Task: estimate the revPBE result for ZrHf3Si2Ge2 (Pm).
Answer: enthalpy of formation -0.71 eV/atom

Task: estimate the LAK result for K2Ca2AsSb (P4mm).
Answer: enthalpy of formation -0.90 eV/atom

Task: estimate the PET-OMAD-S+D3(BJ) (machine-learned potential) result for Lu3Sc2N5 (R-3m).
Answer: enthalpy of formation -1.94 eV/atom

Q: What does DFT-PBE give for MnCo2Ge (Fm-3m)?
A: The enthalpy of formation is -0.24 eV/atom.
In the lab, it shows a formation enthalpy of -126.4 kJ/mol (powder, 298 K, high-temperature direct synthesis calorimetry).